{"compound": "N-phase sodium metaniobate", "method": "HSE06", "computed VBM–CBM gap [eV]": 4.29, "measured": "NaNbO3 (Pbcm): band gap = 3.78 eV (295 K, spectroscopic ellipsometry)"}
{"compound": "Tl2HfCl6", "space_group": "Fm-3m", "method": "r²SCAN+rVV10", "net magnetic moment μ [Bohr magnetons per atom]": 0.00}
{"compound": "WLa2O6", "space_group": "P2_1/c, No. 14", "method": "r²SCAN+U", "bulk modulus B [GPa]": 131}
{"compound": "Ta8KC8", "space_group": "I4/mmm, No. 139", "method": "revTPSS", "net magnetic moment μ [Bohr magnetons per atom]": 0.00}